Simulation summary

Compound & Space group & System & expt. & Method & Remark & Result \\
\hline
Ir3 Mg4 Pd3 Ta2 & P4/mmm & - & - & vdW-DF-C09 & - & density of states within about 0.4 eV of the Fermi level 0.537 states/eV per atom \\
As2 Ga2 O1 Rb2 & C2/m & - & - & DFT-HSE06 & - & mean distance from the Ga site to its first shell of neighbours 1.873 Å \\
Pb4SnSe2Te3 & R-3m & - & - & optPBE-vdW & doubtful & mean electron effective mass 0.17 m_e \\
Na4CdZnSn2 & C2/m & - & - & DFT-PBEsol & - & density 3.959 g/cm³; mean distance to the nearest neighbour 2.961 Å; lattice constant a 7.862 Å; lattice constant b 9.520 Å; lattice constant c 5.686 Å; β of the conventional cell 91.49 ° \\
ordered Al$_{0.625}$Ga$_{0.375}$P$_{0.5}$As$_{0.5}$ & Cm & - & - & PET-MAD-S 1.6 (machine-learned potential) & - & volume 22.1 Å³/atom \\
Fe1 O8 Sn2 Ta1 & Immm & - & - & r²SCAN-L & not the ground state & largest spin moment on one atom 4.031 μB \\
ordered Hf$_{0.5}$Ti$_{0.5}$Pd$_{2}$ & Pmma & - & - & DFT-PBEsol & - & theoretical band gap 0.00 eV \\
CaNbVO6 & Cm & +3% shear strain between [010] and [100] & - & DFT-PBEsol & - & onset of strong absorption (10 per μm) 2.756 eV; reflectance at 589 nm 20.07 %; refractive index at 589 nm 2.623; extinction coefficient at 589 nm 0.000; refractive index at 193 nm 1.891; extinction coefficient at 193 nm 1.390 \\
Hf1 N3 V2 & P2$_{1}$/m & on the lattice of HfTi2N3 & - & DFT-r2SCAN & - & theoretical band gap 0.00 eV \\
Cd2 S1 Se3 Te2 Zn4 & Cm & -2% biaxial strain in the (001) plane & - & DFT-PBEsol & - & volume 24.7 Å³/atom \\
Ba2 O6 Pb1 Ti1 & Fm$\bar{3}$m & +3% biaxial strain in the (001) plane, other dimensions held & - & DFT-PBEsol & - & mean distance to the nearest neighbour 2.200 Å; shortest distance from O to its first shell of neighbours 1.956 Å; longest distance from O to its first shell of neighbours 2.229 Å \\
Al1 B4 N5 & I$\bar{4}$ & +3% uniaxial strain along [001], other dimensions held & - & DD-r²SCANH & - & theoretical smallest direct gap 6.537 eV \\
ordered Mg$_{0.5}$Cd$_{0.5}$Se & I$\bar{4}$2d & - & - & DFT-PBEsol & - & volume 27.1 Å³/atom \\
Bi2Te3-type In$_{2}$Te$_{3}$ & - & at 0.5 GPa & - & rVV10 & - & density of states within about 0.2 eV of the Fermi level 0.308 states/eV per atom \\
Fe2BC3 & Fmm2 & - & - & DFT-r2SCAN & doubtful & lowest optical phonon at the zone centre (negative if imaginary) -50.74 cm⁻¹ \\
Cd2 Mg1 O4 Sn1 & Imm2 & at 10 GPa & - & DFT-HSE06 & - & theoretical band gap 0.00 eV \\
Cu2FeAl & Fm-3m & - & - & WC & not the ground state & net magnetic moment 0.65 μB/atom \\
Cd1 Pb4 Se5 & I4/mmm & +2% biaxial strain in the (110) plane & - & DFT-PBEsol & - & volume 28.3 Å³/atom \\
C1 Si7 & Pm & +3% biaxial strain in the (100) plane, other dimensions held & - & DFT-r2SCAN & - & mean distance to the nearest neighbour 2.171 Å; shortest distance from Si to its first shell of neighbours 1.959 Å; longest distance from Si to its first shell of neighbours 2.514 Å \\
Cr1 Ir6 Ta1 & P4/mmm & - & - & DFT-r2SCAN & doubtful & refractive index at 589 nm 4.763 \\
wurtzite-derived Mg$_{2}$PN$_{3}$ & - & - & band gap 5.0 eV (powder, diffuse reflectance) & DFT-PBEsol & - & theoretical band gap 3.62 eV \\
Fe3 Ge1 Zn2 & R$\bar{3}$m & spins parallel & - & DFT-r2SCAN & - & volume 13.3 Å³/atom \\
Co10 Cu1 Ru1 & Cm & - & - & DFT-PBEsol & - & mean distance from the Ru site to its 12 nearest neighbours 2.491 Å \\
Si4Se5S & C2/m & - & - & MACE-MPA-0 (machine-learned potential) & doubtful: it relaxed to a cell whose proportions differ from the given one's by over 8% & bulk modulus 31 GPa \\
C1 O2 & Pa$\bar{3}$ & at 4 GPa & - & r²SCAN-L & - & mean electron effective mass 0.79 m_e \\
Ti5VRhNi & Pmm2 & - & - & DFT-PBEsol & - & formation energy -0.31 eV/atom \\
IrAsTe & Pmn21 & - & - & vdW-DF2 & - & volume 23.4 Å³/atom \\
hexagonal GeSb$_{4}$Te$_{7}$ & - & - & - & rev-vdW-DF2 & - & volume 31.6 Å³/atom \\
TiVCSi & P-3m1 & -2.4% uniaxial strain along [0001] & - & HSE12s & - & volume 11.6 Å³/atom \\
Ca1 Cu2 La1 Si4 & Amm2 & - & - & DFT-r2SCAN & - & density of states within about 0.2 eV of the Fermi level 0.307 states/eV per atom \\
ordered Hf$_{0.5}$Ti$_{0.5}$NiCuIn & I$\bar{4}$ & - & - & MACE-MPA-0 (machine-learned potential) & - & transverse speed of sound in a polycrystal 1.840 km/s; elastic Debye temperature 243.9 K \\
ordered Zn$_{0.2}$Cd$_{0.2}$Hg$_{0.6}$S$_{0.4}$Te$_{0.6}$ & Pm & +0.5% biaxial strain in the (001) plane & - & MACE-MPA-0 (machine-learned potential) & - & energy relative to the unstrained cell 0.369 meV/atom; mean in-plane stress, positive in tension 0.375 GPa \\